First-principles data

As measured, WSSe (alloy, P63/mmc) has an optical gap of 1.77 eV (1 layer, micro-photoluminescence peak). 2H-WSSe (P63mc) (+1% biaxial strain in the (0001) plane) was studied in GFN1-xTB (tight binding), where its theoretical smallest direct gap equals 1.926 eV.
Within r2SCAN, BN (Fmm2) (remark: doubtful: it includes the strain energy of another functional's geometry) is found to have an energy relative to the P63/mmc structure of -0.31 meV/atom.
ThRu$_{2}$Ga$_{2}$ (I4/mmm) was studied in PBEsol (remark: without LO-TO splitting), where its highest zone-center phonon equals 284 cm-1.
Within r2SCAN+D4, Ga$_{3}$AlP$_{2}$As$_{2}$ (Cm) (remark: without LO-TO splitting) is found to have a highest zone-center phonon of 439 cm-1.
Within MACE-MPA-0 (machine-learned potential), RhNiAl$_{2}$ (P4/mmm) is found to have a bulk modulus of 182 GPa.
Within PET-OMat-S (machine-learned potential), Ga$_{3}$Te (Fm-3m) is found to have a formation energy of 0.1 eV/atom.
Sn$_{3}$GeO$_{8}$ (Cmmm) (uniaxial [001] strain of -3%) was studied in WC, where its hole mass (harmonic mean over directions) equals 1.527 m_e.
Li4Br3Cl (Pm-3m) was studied in PET-MAD-S 1.6 (machine-learned potential), where its formation energy equals -1.9 eV/atom.
Within r2SCANh, Be$_{3}$ZnS$_{3}$Se (R3m) is found to have a theoretical smallest direct gap of 3.920 eV.
Within PBE, B2NP (R3m) (+2% biaxial strain in the (0001) plane) is found to have a theoretical band gap of 0.7 eV.
Within LAK, W$_{2}$MoReS$_{8}$ (Pmm2) is found to have a density of states within about 0.4 eV of the Fermi level of 0.228 states/eV per atom.
Within PBEsol, SrCaTi2O6 (Fm-3m) is found to have a volume of 12 Å³/atom.
Within MACE-MPA-0 (machine-learned potential), LaYRu$_{4}$P$_{4}$ (C2/m) is found to have a lowest optical phonon at the zone centre (negative if imaginary) of 76.32 cm⁻¹.
Within r2SCAN, MgLi$_{2}$ (Fd-3m) ((001) plane strained biaxially by -1%) is found to have a density of states within about 0.2 eV of the Fermi level of 0.470 states/eV per atom, an energy relative to the unstrained cell of 0.457 meV/atom and a mean in-plane stress, positive in tension of -0.386 GPa.
When unstrained LaSi2 (tetragonal, I41/amd) is measured, the band gap is 0 eV (a metal, no gap). LaSi2 (P6/mmm) (on the lattice of LaGa2) was studied in PBEsol, where its theoretical band gap equals 0.0 eV.
Within PBE+D3(BJ), In$_{3}$Ga$_{3}$S$_{2}$Se$_{4}$ (Cm) ((001) plane strained biaxially by -1.5%) is found to have a theoretical smallest direct gap of 0.516 eV.
GaNbO4 (I-4m2) was studied in PBEsol, where its elastic constant C13 equals 142.5 GPa, its elastic constant C33 equals 187.7 GPa, its elastic constant C44 equals 34.30 GPa, its Poisson's ratio (Hill average) equals 0.377, its longitudinal speed of sound in a polycrystal equals 6.874 km/s and its transverse speed of sound in a polycrystal equals 3.051 km/s.
In the lab, FeSi (phase not stated) shows a saturation moment per atom of 0.1 μB (5 K, disordered alloy, per Fe atom, magnetisation measurements). Within TPSS, FeSi (P6$_{3}$/mmc) (relaxed from the NiAs structure type) (remark: doubtful) is found to have a magnetic moment of 0.5 μB/atom.
Experimentally, HgTe (F-43m) at ambient pressure has a volume of 33.85 Å³/atom (diffraction). Within MS2, cinnabar HgTe (pressurized to 0.5 GPa) is found to have a volume of 29 Å³/atom.
Within SCAN, Li$_{3}$InN$_{2}$ (I4$_{1}$/amd) is found to have a theoretical band gap of 0.4 eV.
CSi$_{2}$ (Imma) (pressurized to 3 GPa) was studied in rSCAN, where its theoretical band gap equals 0.0 eV.
Sc$_{6}$GaTe$_{2}$ (P-62m) was studied in PBEsol, where its density equals 5.056 g/cm³, its mean distance to the nearest neighbour equals 2.856 Å, its lattice constant a equals 7.608 Å, its lattice constant c equals 3.896 Å and its mean distance from the Ga site to its 6 nearest neighbours equals 2.688 Å.
cubic BaMoO$_{3}$ was studied in PBE, where its theoretical band gap equals 0.0 eV.
Within PET-OMAD-S (machine-learned potential), Ta$_{3}$AlC$_{2}$ MAX phase ((0001) plane strained biaxially by +1%) is found to have an energy relative to the unstrained cell of 2.541 meV/atom and a mean in-plane stress, positive in tension of 3.009 GPa.